According to DFT-PBE, an ordered CdS₀.₅Se₀.₅(112̄0) slab (space group No. 156) (6.4 Å film) has a surface energy of 0.28 J m-2. According to DFT (LDA), a (110)-oriented slab of barium monotelluride (about 10 Å thick) has a conduction band minimum below the vacuum level of 2.81 eV. According to DFT-PBE, a Ca-on-Sr substitution (12-fold site) in Ruddlesden–Popper Sr₃Ti₂O₇ (1 in 6) has a substitutional energy of 0.32 eV. According to DFT (LDA), the (11-20) surface of MgGeN2 (space group R3m) (4.8 Å film) has a calculated direct band gap of 0.670 eV. Experiment gives MgGeN2 (Pna21) a band gap of 4.28 eV (film, optical transmittance).